{"compound": "BeCdGe₂Sb₄", "space_group": "I4̄", "method": "r2SCAN+SOC", "enthalpy of formation [eV per atom]": 0.02}
{"compound": "Ta4W5", "space_group": "P-3m1", "method": "PBEsol", "enthalpy of formation [eV per atom]": -0.11}
{"compound": "IIn₃STe", "space_group": "P3m1", "method": "rev-vdW-DF2", "enthalpy of formation [eV per atom]": -0.45}
{"compound": "RhCu2", "space_group": "Immm", "method": "MS1", "enthalpy of formation [eV per atom]": 0.12}
{"compound": "Mg2PN3", "space_group": "Cmc21", "method": "LDA", "remark": "doubtful: it includes the strain energy of another functional's geometry", "enthalpy of formation [eV per atom]": -1.40}
{"compound": "indium monoantimonide", "space_group": "I4/m", "method": "r2SCAN", "enthalpy of formation [eV per atom]": 0.03, "experimental value": "InSb (F-43m): formation enthalpy = -30.5 kJ/mol"}
{"compound": "CuPSe", "space_group": "Pnma", "method": "PBEsol", "enthalpy of formation [eV per atom]": -0.14}
{"compound": "Ba3BeN2O", "space_group": "P4/mmm", "method": "AM05", "remark": "doubtful: it includes the strain energy of another functional's geometry", "enthalpy of formation [eV per atom]": -1.16}
{"compound": "Br₂GeI₂In₂", "space_group": "C2/m", "method": "LDA", "remark": "doubtful: it includes the strain energy of another functional's geometry", "enthalpy of formation [eV per atom]": -0.71}
{"compound": "Zr3Nb2WN6", "space_group": "P3m1", "method": "MACE-MPA-0 (machine-learned potential)", "enthalpy of formation [eV per atom]": -1.22}
{"compound": "CaLu₂NSb", "space_group": "P4/mmm", "method": "PET-MAD-S 1.6 (machine-learned potential)", "enthalpy of formation [eV per atom]": -1.18}
{"compound": "CaOCl", "space_group": "C2/m", "method": "revTPSS", "remark": "doubtful: it includes the strain energy of another functional's geometry", "enthalpy of formation [eV per atom]": -2.22}
{"compound": "Cu₂LaNi", "space_group": "R3m", "method": "r2SCAN+rVV10", "enthalpy of formation [eV per atom]": -0.17}
{"compound": "CuGaInKTe₄", "space_group": "I4̄", "method": "r2SCAN", "enthalpy of formation [eV per atom]": -0.48}
{"compound": "As₅In₇PSb", "space_group": "R3m", "method": "r2SCAN", "enthalpy of formation [eV per atom]": -0.35}
{"compound": "La₂MgSc", "space_group": "Pmm2", "method": "r2SCAN+SOC", "enthalpy of formation [eV per atom]": 0.05}
{"compound": "BaSn2O3", "space_group": "C2/c", "method": "SevenNet-l3i5 (machine-learned potential)", "enthalpy of formation [eV per atom]": -1.79}
{"compound": "W2Mo2Se7S", "space_group": "P1", "method": "LDA", "remark": "doubtful: it includes the strain energy of another functional's geometry", "enthalpy of formation [eV per atom]": -0.71}
{"compound": "Sc2Ti3Ir", "space_group": "R-3m", "method": "revTPSS", "remark": "doubtful: it includes the strain energy of another functional's geometry", "enthalpy of formation [eV per atom]": -0.29}
{"compound": "S₆Sn₃Te₂W", "space_group": "P3m1", "method": "rVV10", "enthalpy of formation [eV per atom]": -0.20}
{"compound": "GeLaZn", "space_group": "P6/mmm", "method": "BLYP", "remark": "doubtful: it includes the strain energy of another functional's geometry", "enthalpy of formation [eV per atom]": -0.47}
{"compound": "nickel monosilicide", "space_group": "P4/nmm", "method": "SevenNet-l3i5 (machine-learned potential)", "enthalpy of formation [eV per atom]": -0.46, "experimental value": "NiSi (Pnma): formation enthalpy = -20.6 kcal/mol (298 K)"}
{"compound": "S₆SnTi₂", "space_group": "P3̄m1", "method": "LDA", "remark": "doubtful: it includes the strain energy of another functional's geometry", "enthalpy of formation [eV per atom]": -1.11}
{"compound": "CuInZrSe3", "space_group": "P21/m", "method": "optB88-vdW", "remark": "doubtful: it includes the strain energy of another functional's geometry", "enthalpy of formation [eV per atom]": -0.86}
{"compound": "AlAsIn₃N₃", "space_group": "Cm", "method": "N12", "enthalpy of formation [eV per atom]": 0.06}
{"compound": "CuLaRhY", "space_group": "Amm2", "method": "r2SCAN+rVV10", "enthalpy of formation [eV per atom]": -0.50}
{"compound": "Ga₂SrYZn₂", "space_group": "P3̄m1", "method": "HSE06", "remark": "doubtful: it includes the strain energy of another functional's geometry", "enthalpy of formation [eV per atom]": -0.54}
{"compound": "AuCaLiZr", "space_group": "F4̄3m", "method": "PET-OMAD-S+D3(BJ) (machine-learned potential)", "enthalpy of formation [eV per atom]": -0.19}
{"compound": "Mo₃NiTa₂", "space_group": "R3̄m", "method": "PBEsol", "enthalpy of formation [eV per atom]": -0.01}
{"compound": "In₅Ti₃", "space_group": "Pmmm", "method": "PBEsol", "enthalpy of formation [eV per atom]": -0.16}
{"compound": "Na2CdZn3AlGaO8", "space_group": "P1", "method": "HSE06", "enthalpy of formation [eV per atom]": -1.84}
{"compound": "lead disulfide", "space_group": "Pa3̄", "method": "PBEsol", "enthalpy of formation [eV per atom]": -0.31}